B2 YRh [Pm-3m] by r2SCAN meta-GGA -> EPC constant λ 0.104, electron mean free path at 300 K 25.29 nm
cubic Laves phase CaNi2 by r2SCAN meta-GGA -> EPC constant λ 0.223, electron mean free path at 300 K 6.175 nm
LuAl3 [Pm-3m], on the lattice of ScAl3 by r2SCAN meta-GGA -> EPC constant λ 0.196, electron mean free path at 300 K 25.94 nm
B2 CuPd [Pm-3m] by DFT (PBEsol) -> EPC constant λ 0.114, electron mean free path at 300 K 27.32 nm
Ga-I, under +3.6% shear between [010] and [001] by DFT (PBEsol) -> EPC constant λ 0.422, electron mean free path at 300 K 13.01 nm; vs expt.: unstrained Ga (Cmce): electron–phonon coupling constant 0.4
CsCl-type OsTi by DFT (PBEsol) -> EPC constant λ 0.096, electron mean free path at 300 K 54.91 nm
fluorite-type AuGa2 by r2SCAN meta-GGA -> EPC constant λ 0.568, electron mean free path at 300 K 11.04 nm; vs expt.: electron–phonon coupling constant 0.442 (fluorite, single crystal, by McMillan's formula, from measured Tc, assuming mu* = 0.1)
Pt [Fm-3m] by r2SCAN meta-GGA -> EPC constant λ 0.688, electron mean free path at 300 K 5.075 nm; vs expt.: electron–phonon coupling constant 0.6 (empirical, from tunnelling, Tc and specific heat)
Ta [Im-3m, No. 229] by r2SCAN meta-GGA -> EPC constant λ 1.018, electron mean free path at 300 K 3.364 nm; vs expt.: electron–phonon coupling constant 0.65
CrB-type BNb [Cmcm, No. 63] by r2SCAN meta-GGA -> EPC constant λ 0.253, electron mean free path at 300 K 16.18 nm
fcc Ir [Fm-3m, No. 225], under 5 GPa by r2SCAN meta-GGA -> EPC constant λ 0.412, electron mean free path at 300 K 9.066 nm; vs expt.: Ir (Fm-3m) at ambient pressure: electron–phonon coupling constant 0.34 (by McMillan's formula)
α-Ca by DFT (PBEsol) -> EPC constant λ 0.151, electron mean free path at 300 K 15.82 nm
AuCu3-type Ga3Sc, biaxially strained by -0.75% in the (111) plane by DFT (PBEsol) (remark: doubtful) -> EPC constant λ 0.527; vs expt.: unstrained Ga3Sc (Pm-3m): electron–phonon coupling constant 0.45 (by McMillan's formula, inverted McMillan formula from Tc and the Debye temperature)
Pd [Fm-3m] by r2SCAN meta-GGA -> EPC constant λ 0.393, electron mean free path at 300 K 7.832 nm
AlLi2Zn [F-43m, No. 216], SL with (m, n) = (1, 1) by r2SCAN meta-GGA -> EPC constant λ 0.319, electron mean free path at 300 K 17.96 nm
TaMo [Cmmm], on the lattice of WMo by DFT (PBEsol) -> EPC constant λ 0.296, electron mean free path at 300 K 15.79 nm
B6Y [Pm-3m, No. 221], under 10 GPa by DFT (PBEsol) -> EPC constant λ 0.810, electron mean free path at 300 K 4.972 nm; vs expt.: B6Y (Pm-3m): electron–phonon coupling constant 1.01 (by the Allen–Dynes form of McMillan's formula, from the heat capacity's jump, on a single crystal)
γ-TiAl [P4/mmm], +2% uniaxial strain along [110], other dimensions held by DFT (PBEsol) -> EPC constant λ 0.437, electron mean free path at 300 K 4.919 nm
In [I4/mmm], +2.4% uniaxial strain along [100], other dimensions held by DFT (PBEsol) -> EPC constant λ 1.053, electron mean free path at 300 K 8.196 nm; vs expt.: unstrained In (I4/mmm): electron–phonon coupling constant 0.69 (by McMillan's formula, inverted McMillan formula from Tc and the Debye temperature)
fcc Ag by r2SCAN meta-GGA -> EPC constant λ 0.140, electron mean free path at 300 K 49.50 nm; vs expt.: electron–phonon coupling constant 0.11 (tunnelling)
perovskite-type YRh3B [Pm-3m] by DFT (PBEsol) -> EPC constant λ 0.249, electron mean free path at 300 K 7.308 nm
B1 CTa, under 15 GPa by r2SCAN meta-GGA -> EPC constant λ 0.830, electron mean free path at 300 K 4.608 nm; vs expt.: CTa (rock salt, Fm-3m) at ambient pressure: electron–phonon coupling constant 0.65 (powder, by McMillan's formula, specific heat and Tc with McMillan formula)
Cu [Fm-3m] by r2SCAN meta-GGA -> EPC constant λ 0.125, electron mean free path at 300 K 39.94 nm; vs expt.: electron–phonon coupling constant 0.08 (femtosecond pump-probe reflectivity)
W [Im-3m] by DFT (PBEsol) (remark: doubtful) -> EPC constant λ 0.299; vs expt.: electron–phonon coupling constant 0.28 (bulk value)